Computed values

1. PbZnS2 (R-3m, rhombohedral): DFT (PBEsol) bulk modulus 75 GPa
2. Ti3SnC4 (P-43m, cubic): PET-OMat-S (machine-learned potential) bulk modulus 144 GPa
3. TaMo (Cmmm, orthorhombic): r2SCAN meta-GGA bulk modulus 236 GPa
4. zirconium monosilicide (Fm-3m, cubic): DFT (PBE) bulk modulus 114 GPa
5. cubic HfO2 (Fm-3m): DFT-LDA bulk modulus 290 GPa [expt.: HfO2 (PbCl2 type, Pnma): bulk modulus 340 GPa]
6. AgHgClBr (P3m1, trigonal): PET-OMat-S (machine-learned potential) bulk modulus 19 GPa
7. Zn4SeTe3 (I-42m, tetragonal): PET-MAD-S 1.6 (machine-learned potential) bulk modulus 50 GPa
8. LiPd2FeO4 (C2/m): PET-OMat-S (machine-learned potential) bulk modulus 105 GPa
9. Ga6NAs5 (P3m1, trigonal): GFN1-xTB (tight binding) bulk modulus 61 GPa
10. CsCl-type SrCd: SevenNet-l3i5 (machine-learned potential) bulk modulus 23 GPa
11. ScNi3 (Pm-3m), on the lattice of ScPd3: DFT (PBEsol) bulk modulus 48 GPa
12. niobium phosphide (P6_3/mmc, hexagonal): rev-vdW-DF2 bulk modulus 138 GPa [expt.: NbP (I41md): bulk modulus 207 GPa (synchrotron XRD in a diamond anvil cell)]
13. HgZn3S3Te (Cm, monoclinic): MACE-MPA-0 (machine-learned potential) bulk modulus 49 GPa
14. Hf3VN4 (Pm-3m, cubic): DFT (PBEsol) (remark: doubtful) bulk modulus 296 GPa
15. InGaSeTe (R3m, rhombohedral): DFT-LDA bulk modulus 29 GPa
16. Ti2PtNiSi4 (Pm, monoclinic): PET-OMat-S (machine-learned potential) bulk modulus 136 GPa
17. yttrium tantalate (Cmmm, orthorhombic): DFT (PBEsol) bulk modulus 186 GPa
18. Cs2Ag2TiSe4 (P4_2/mcm, tetragonal): PET-MAD-S 1.6 (machine-learned potential) bulk modulus 24 GPa
19. hafnium germanate (I4_1md, tetragonal): SevenNet-l3i5 (machine-learned potential) bulk modulus 199 GPa [expt.: HfGeO4 (I41/a): bulk modulus 242 GPa (high-pressure angle-dispersive powder X-ray diffraction)]
20. Ti4TaW3C4 (Cm): PET-MAD-S 1.6 (machine-learned potential) bulk modulus 225 GPa
21. Cd4S3Te (P3m1, trigonal): DFT (PBEsol) bulk modulus 54 GPa
22. MoSeTe (P-6m2, hexagonal): DFT-LDA bulk modulus 56 GPa
23. SrPtZn (Ima2, orthorhombic): SevenNet-l3i5 (machine-learned potential) bulk modulus 62 GPa
24. zinc blende aluminum phosphide: PET-OMAD-S+D3(BJ) (machine-learned potential) bulk modulus 88 GPa [expt.: bulk modulus 95 GPa]